First-principles data

Task: estimate the DFT (PBE) result for the (010) surface of HfTiSi2 [P21/m] (3.7 Å film).
Answer: E_surf 1.88 J m-2

Q: What does r2SCAN meta-GGA give for a La dopant on an Y site in A-type Y2O3 [P-3m1, no. 164] (1 in 18)?
A: The substitution energy is 0.61 eV.

Task: estimate the r²SCANh result for the (010) surface plane of orthorhombic HfSiO4 [Cmmm, no. 65] (6.5 Å film).
Answer: EA 4.72 eV

Task: estimate the DFT-LDA result for a free-standing 2D crystal of monoclinic BiSbSeTe2 [C2/m, no. 12] (1 layer) (remark: doubtful: it includes the strain energy of another functional's geometry).
Answer: formation energy from the elements -0.19 eV per atom

Task: estimate the rVV10 result for Bi substituting for Te (site 3 of 3) in Mo2STe3 [P3m1] (1 in 12).
Answer: substitution energy 0.85 eV

Task: estimate the HSE06 hybrid DFT result for the neutral S vacancy (site 1 of 2) in orthorhombic Mg2SnS3 [Immm, no. 71] (30-atom cell).
Answer: calculated largest energy gap near the Fermi level 0.891 eV and calculated E_gap (HOMO-LUMO) 0.891 eV

Q: What does AM05 give for a neutral B vacancy in NaPt3B [P6/mmm] (30-atom cell)?
A: The density of states within about 0.4 eV of the Fermi energy is 0.360 states/eV per atom.

Q: What does LAK give for the neutral Cl vacancy in fluorite-type SrCl2 (24-atom cell)?
A: The total spin moment per cell is 1 Bohr magnetons and the largest local spin magnetic moment μ_spin is 0.026 Bohr magnetons.

Task: estimate the DFT (PBEsol) result for a Mn dopant on a Si site in monoclinic Ge5Si [P21, no. 4] (1 in 4).
Answer: total spin moment per cell 3 Bohr magnetons and largest local spin magnetic moment μ_spin 3.042 Bohr magnetons

Q: What does PBE+D4 give for a neutral Ga-on-Al antisite defect (site 2 of 3) in monoclinic GaAl5As6 [C2/m, no. 12] (36-atom cell, from the pure elements) (remark: doubtful: it includes the strain energy of another functional's geometry)?
A: The formation energy E_f is 0.52 eV.

Task: estimate the DFT (PBEsol) result for a neutral N interstitial in NaAg2 [Fd-3m] (24-atom cell).
Answer: density of states within about 0.4 eV of the Fermi energy 0.280 states/eV per atom

Task: estimate the r2SCAN meta-GGA result for a neutral Al vacancy (site 2 of 2) in Al2TaNbO8 [Pnc2] (48-atom cell, from the pure elements).
Answer: formation energy E_f 12.83 eV

Task: estimate the PET-OMAD-S (machine-learned potential) result for CsRbSnI4Br2 [I-4m2].
Answer: volume per atom 39.8 Å³ per atom

Task: estimate the PBE+D3(BJ) result for trigonal HfZrTi2S8 [P3m1, no. 156].
Answer: cell length a 3.503 Å and lattice constant c 22.45 Å

Q: What does TPSS give for a Sb dopant on a P site in skutterudite LaOs4P12 (1 in 24) (remark: doubtful: it includes the strain energy of another functional's geometry)?
A: The substitution energy is 1.41 eV.

Q: What does r²SCAN+rVV10 give for a Ge dopant on a N site (site 6 of 6) in trigonal GaAlN2 [P3m1, no. 156] (1 in 24)?
A: The substitution energy is 6.99 eV.

Task: estimate the PBE0@PBE result for the neutral S vacancy (site 2 of 2) in hexagonal WSSe [P-6m2, no. 187] (48-atom cell).
Answer: calculated largest energy gap near the Fermi level 1.487 eV and calculated E_gap (HOMO-LUMO) 1.487 eV
When WSSe (P3m1) is measured, the optical gap is 1.89 eV (film, 1 layer, 4 K, reflectance contrast and photoluminescence).

Q: What does r2SCAN meta-GGA give for the (001) surface of C54 TiGe2 [Fddd] (8.8 Å film) (remark: doubtful: it includes the strain energy of another functional's geometry)?
A: The E_surf is 1.68 J m-2.

Task: estimate the PET-OMAD-S (machine-learned potential) result for monoclinic Sc5GaN6 [C2/m, no. 12].
Answer: volume per atom 10.9 Å³ per atom

Q: What does DFT-LDA give for a sheet of beta-InSe [P63/mmc] (1 layer)?
A: The EA is 4.77 eV.
Experimentally, InSe (layered, R3m) has an electron affinity of 4.45 eV (few layers).

Q: What does r²SCAN+rVV10 give for the (110) surface plane of orthorhombic CoNiSi2 [Pmm2, no. 25] (8.6 Å film) (remark: doubtful: it includes the strain energy of another functional's geometry)?
A: The E_surf is 1.67 J m-2.

Task: estimate the PBE+D3(BJ) result for SnGeS4 [P3m1].
Answer: formation energy from the elements -0.44 eV per atom

Q: What does DFT (PBE) give for orthorhombic GeSiO4 [Cmmm, no. 65]?
A: The cell length a is 6.126 Å, the cell parameter along the b axis is 6.202 Å and the lattice constant c is 2.801 Å.

Q: What does HSE06@PBE give for a free-standing 2D crystal of monoclinic Hf2ZrS6 [C2/m, no. 12] (1 layer)?
A: The calculated bandgap is 2.10 eV.